DFT results

1. Cd2SCl2 [P-3m1]: CAM-B3LYP calculated bandgap 5.73 eV
2. Ta₂W₂Ag [I4/mmm]: LAK (remark: doubtful: it relaxed to a cell whose proportions differ from the given one's by over 8%) E_f 0.30 eV/atom
3. HfNb5 [C2/m]: r²SCAN mean atomic volume 18.6 Å3/atom
4. WRuCu₂ [Amm2]: PBEsol electrical resistivity at 300 K 44.2 μΩ·cm
5. Rh₂AlSi₂ [C2/m]: PBEsol mean density of states in a window of roughly ±0.4 eV centred on E_F 0.249 states/eV per atom
6. NiAs-type IrSn, +1.5% biaxial strain in the (11-20) plane: MACE-MPA-0 (machine-learned potential) energy difference ΔE with respect to the unstrained lattice 5.533 meV per atom, mean in-plane stress (negative in compression) 2.878 GPa
7. PtSnSeS₂ [C2/m]: r²SCAN+rVV10 lowest zone-centre optic mode frequency (negative when imaginary) 29.49 cm^-1
8. PoAlGaSe₄ [I4̄]: r²SCAN+D4 lowest zone-centre optic mode frequency (negative when imaginary) 81.41 cm^-1, mean electronic dielectric constant ε_∞ 7.944, orientationally averaged refractive index in the long-wavelength limit 2.818, n_e − n_o -0.464
9. ordered AlP₀.₂Sb₀.₈ [Imm2]: PET-MAD-S 1.6 (machine-learned potential) mean atomic volume 27.5 Å3/atom
10. InAl₂NP₂ [I4̄m2], +1.5% shear strain between [100] and [001]: PET-OMAD-S (machine-learned potential) energy difference ΔE with respect to the unstrained lattice 0.105 meV per atom, shear component of the stress tensor 0.431 GPa
11. AlB₃N₄ [P4̄m2]: PBEsol (remark: without LO-TO splitting) highest-frequency Γ mode without LO–TO splitting 1160 cm^-1
12. Ag₂CdPbSe₂Te₂ [Fmm2]: PBEsol mean atomic volume 30.7 Å3/atom
13. Hf₂TiN₃ [I4/mmm]: OFR2 E_f -1.98 eV/atom
14. V₂W₃N₅ [P6̄m2]: r²SCAN crystallographic density D_x 12.56 g/cc, average nearest-neighbour interatomic distance 2.127 Å, lattice parameter along the a axis 2.826 Å, cell parameter along the c axis 13.83 Å, average of the 6 shortest interatomic distances from the V site 2.110 Å
15. Sr₂SiO₄ [I4/mmm]: PBEsol+D3 calculated bandgap 4.19 eV
16. Nb [Im-3m], +1.5% uniaxial strain along [001]: MEAM (force field) mean atomic volume 18.1 Å3/atom; vs experimental value: unstrained Nb (Im-3m): volume 18.07 Å³/atom (diffraction)
17. Ga₃AlN₂P₂ [Cmm2]: HSE06 bulk modulus 126 GPa
18. PdAl [Pm-3m], on the lattice of PdCu: PBEsol mean density of states in a window of roughly ±0.2 eV centred on E_F 0.301 states/eV per atom, average Fermi velocity 10.62 10⁵ m/s
19. ordered PbSe₀.₂₅Te₀.₇₅ [P4/mmm]: LDA (VWN) calculated bandgap 0.32 eV
20. WMo₂ [Cmme], on the lattice of NbMo2: OFR2 mean density of states in a window of roughly ±0.2 eV centred on E_F 0.580 states/eV per atom
21. WRhO₄ [Cmmm]: optB88-vdW mean density of states in a window of roughly ±0.4 eV centred on E_F 0.257 states/eV per atom
22. ZrGeO4 [Cmmm], at 6 GPa: rigid-ion Morse (force field) mean atomic volume 10.8 Å3/atom; vs experimental value: ZrGeO4 (I41/a) at ambient pressure: volume 10.41 Å³/atom (diffraction)
23. CdGeN₂ [R3m]: RPA@r²SCAN E_f 0.27 eV/atom
24. HfSiP₂ [Pm]: PBEsol crystallographic density D_x 6.929 g/cc, average nearest-neighbour interatomic distance 2.355 Å, lattice parameter along the a axis 3.620 Å, unit-cell edge length b 3.605 Å, cell parameter along the c axis 5.251 Å, lattice angle β of the conventional cell 110.1 °